1. NiGa2Al6 in P-62m: AM05 cell volume per atom 15.7 A^3/atom
2. Sc2BaKO6 in P4/mmm: LDA cell volume per atom 13.8 A^3/atom
3. Ir2SrGe2 in Fmmm: PET-OMAD-S (machine-learned potential) cell volume per atom 18.6 A^3/atom
4. Ga4InAs3Sb2 in R3m: OFR2 cell volume per atom 25.9 A^3/atom
5. TiW2RuN2 in Imm2: HSE06 cell volume per atom 11.6 A^3/atom
6. Ca6SeS4 in C2/m: HSE06 cell volume per atom 25.6 A^3/atom
7. 2H-silicon carbide in P63mc, +0.5% [11-20] uniaxial strain: Tersoff (force field) cell volume per atom 10.1 A^3/atom; vs lab value: unstrained SiC (P63mc): volume = 10.34 Å³/atom (diffraction)
8. SnTiO4 in I-4m2: MS-PBEl cell volume per atom 13.0 A^3/atom
9. AlAgPdHf in F-43m, at 5 GPa: GAM cell volume per atom 16.8 A^3/atom
10. Li7TaO6 in R3: r2SCAN+SOC cell volume per atom 9.1 A^3/atom
11. Pb5SSe2Te2 in R3m: HISS cell volume per atom 30.5 A^3/atom
12. WHfSi2C4 in P3m1: HSE06 cell volume per atom 12.2 A^3/atom